Computed values

B12Ca3FNb3 (P-62m), non-spin-polarized / r²SCAN / mean atomic volume 10.5 Å³ per atom
NiAs-type PtBi (P63/mmc) / r²SCAN / mean atomic volume 23.0 Å³ per atom; vs expt.: volume 22.13 Å³/atom (diffraction)
CdS2O6F2 (cadmium fluorosulfate) (R-3) / HSE06 / calculated Eg 6.55 eV
Cu2LiSb2Y (P-3m1) / r2SCAN+rVV10 / total magnetic moment per atom 0.00 μB per atom
Ti3AlC2 (P63/mmc) / LDA / ΔHf -0.85 eV per atom
AgAlIn2Sb2Te2 (P-4m2) / r2SCAN+rVV10 / bulk modulus B0 48 GPa
CaCdP4Si2 (I-4), (101) surface plane / r2SCAN+rVV10 (remark: perhaps lowered by a distortion) / surface energy per unit area 0.82 J/m2
Ba2Ge3Zn6 (P-62m) / r²SCAN / mean atomic volume 21.5 Å³ per atom
Ag2BaHg2O4 (P4/nbm) / r²SCAN / energy cost of O2 loss 1.27 eV per molecule / first-stage gravimetric O2 release capacity 2.0 %
Cu2SSnTe2 (Imm2) / r2SCAN+rVV10 / elongation of the crystal's equilibrium form 1.06 / particle flatness (Wulff model) 1.023 / dominant facet family's share of the equilibrium crystal shape (ECS) area 39 % / average surface energy γ_avg of the Wulff particle 0.44 J/m2 / energy of formation for a particle 5 nanometres in size -0.128 eV per atom / Wulff crystal sphericity 0.91
FeSi-type GaPt, (201) surface plane / r²SCAN / vacuum work function 4.80 eV
IrS4 (P21/c) / the RPA on formation and cohesion (on r2SCAN's orbitals) / E_f (RPA) -0.20 eV per atom / RPA cohesive energy 3.83 eV per atom
H-phase AlNTi2 / r²SCAN / ΔHf -1.29 eV per atom
GdRh (Pm-3m), (110) surface plane / r²SCAN (remark: on (110), next to Gd and Rh) / energy of dissociatively adsorbed CH4 with adjacent fragments, using the r²SCAN functional -0.86 eV
D022 titanium trialuminide / r²SCAN / modulus of rigidity (G) 97 GPa / tensile modulus 228 GPa; vs expt.: shear modulus 93 GPa (tI8, polycrystal, average of single-crystal constants), Young's modulus 215.7 GPa (tI8, polycrystal, average of single-crystal constants)
chalcopyrite magnesium germanium arsenide / G0W0@r2SCAN (with r2SCAN's spin-orbit coupling added) / calculated lowest direct G₀W₀ quasiparticle gap including SOC 1.63 eV / calculated G0W0+SOC direct–fundamental gap difference 0.00 eV